DFT results

CoCu [Fd-3m] was studied in MEAM (force field), where its bulk modulus equals 196 GPa.
AlTaO₄ (aluminum tantalate) [Cmc2₁] was studied in PBE, where its volume equals 12.3 Å³/atom. Experimentally, AlTaO4 (C2/m) has a volume of 11.73 Å³/atom (diffraction).
Within PBE, ordered Sc₀.₅In₀.₅N [R-3m] (+3% biaxial strain parallel to (11-20)) (remark: without LO-TO splitting) is found to have a highest zone-center phonon frequency of 532 cm-1.
Within PBEsol, ordered Sn₁.₅Ge₁.₅N₄ [Pm] (-3% biaxial strain parallel to (001)) is found to have a mean electron effective mass of 0.18 m_e.
Within PW91, wurtzite ZnTe [P63mc] (remark: without LO-TO splitting) is found to have a highest zone-center phonon frequency of 188 cm-1. In experiments on ZnTe (zinc blende, F-43m), the highest zone-centre phonon is 177 cm⁻¹ (single crystal, 300 K, off-resonance Raman).
Within HSE06, zinc-blende copper(I) chloride [F-43m] is found to have a calculated smallest direct gap of 2.399 eV. When CuCl (F-43m) is measured, the band gap is 3.5 eV (direct, approximate).
Within PBEsol, ordered Hg₀.₅Zn₀.₅S [P3m1] is found to have a volume of 22.2 Å³/atom.
MgSnAs₂ [I-42d] (at the lattice parameters of MgGeAs₂) was studied in HSE06@PBE, where its calculated smallest direct gap equals 1.630 eV.
LiNbO₂ (lithium niobite) [P6₃/mmc] (-2% biaxial strain parallel to (11-20)) was studied in optB88-vdW, where its mean electron effective mass equals 1.27 m_e.
ordered Ta₀.₅Nb₀.₅P [P-6m2] (at 4 gigapascals) was studied in PBE+rVV10L, where its calculated band gap equals 0.00 eV.
Ni₂CsSe₂ [I4/mmm] was studied in PBE, where its net magnetic moment equals 0.26 μB/atom.
high-temperature clinoenstatite (magnesium metasilicate) [C2/c] (-1% biaxial strain parallel to (010)) was studied in PBE, where its lattice constant a equals 9.417 Å, its lattice constant b equals 9.008 Å, its lattice constant c equals 5.006 Å, its density equals 3.223 g/cm³, its mean distance to the nearest neighbour equals 1.708 Å and its shortest distance from O to its first shell of neighbours equals 1.601 Å. Experimentally, unstrained MgSiO3 (enstatite, Pbca) has a density of 3190 kg/m³.
Within PBEsol, ordered Ba₀.₅Sr₀.₅CaSn [Pmn2₁] (applied [001]–[100] shear of +3.6%) (remark: doubtful: the gap is so narrow that the bands may be inverted) is found to have a hole mass (harmonic mean over directions) of 0.372 m_e.
Within LDA, ZnTiIr₂ [Fm-3m] is found to have a lowest optical phonon at the zone centre (negative if imaginary) of 172.4 cm⁻¹.
SrCdS₂O₈ [Amm2] was studied in PBE0@PBE, where its calculated smallest direct gap equals 6.117 eV.
Within PBE+D3(BJ), InSbSe₃ [C2/m] is found to have a volume of 25.6 Å³/atom.